Computed values

Calculations on Pb2Li4O3Cl2 (space group C2/m, #12) with HSE yield an atomic volume of 18 Å³ per atom.
With r²SCAN, we obtain for chlorothionite K2CuSO4Cl2 an atomic volume of 19 Å³ per atom. Measurements on it find a volume of 19.14 Å³/atom (diffraction).
With HSE, we obtain for YLuLi2O4 (space group P-1, #2) a computed E_gap of 5.7 eV.
With rev-vdW-DF2, we obtain for ErLiS2 (space group R-3m, #166) (remark: 4f levels left out) a computed E_gap of 1.9 eV.
Calculations on VCrFeO7 (space group Pm, #6) with GGA-PBE yield a density of 1.53 g/cm3, an energy relative to competing phases of 28 meV atom⁻¹ and a cohesive energy per atom of 5.42 eV per atom.
With r²SCAN+rVV10, we obtain for V2RbHTe2 (space group P4/mmm, #123) an E_form of -0.8 eV per atom.
With GGA-PBE, we obtain for BaZnAsH (space group P3m1) a density of 5.52 g/cm3, an energy relative to competing phases of -101 meV atom⁻¹ and a cohesive energy per atom of 2.78 eV per atom.
With r²SCAN+rVV10, we obtain for KOsF6 (potassium hexafluoroosmate(V)) (space group R-3, #148) an E_form of -2.4 eV per atom.